Computed values

When Ga2In2AsSb3 (Pm) is calculated with PBEsol, the volume is 29.9 Å³/atom.
When Mg2Si (Fm-3m) ((110) in-plane biaxial strain of +3%, no out-of-plane cell relaxation) is calculated with HSE06, the theoretical smallest direct gap is 2.006 eV, the elastic strain energy is 16.43 meV/atom and the mean biaxial stress (tension positive) is 3.863 GPa. Experimentally, unstrained Mg2Si (Fm-3m) has a smallest direct gap of 2.17 eV (roughly, at 77 K, by reflectivity).